HSE06 gives Li2In2SiS6 (#9) a lattice parameter a of 12.18 Å, a unit-cell parameter b of 7.101 Å, a lattice constant c of 12.16 Å, a ρ of 3.117 g/cm3, an average nearest-neighbor distance of 2.316 Å and an angle β between the conventional lattice vectors a and c of 110.0 °. In experiments on it, a = 12.074, b = 7.022, c = 12.08 Å (single crystal, 296 K, single-crystal diffraction, on the paper's own axes) and the density is 3.203 g/cm³ (monoclinic, from X-ray cell).
PBEsol predicts that Ti6O (P-31m) (-2.4% biaxial strain in the (11-20) plane) has a density of states within about 0.2 eV of the Fermi energy of 0.774 states/eV per atom, a strain energy Es of 13.61 meV/atom and an average in-plane stress (σxx + σyy)/2 (tensile > 0) of -6.245 GPa.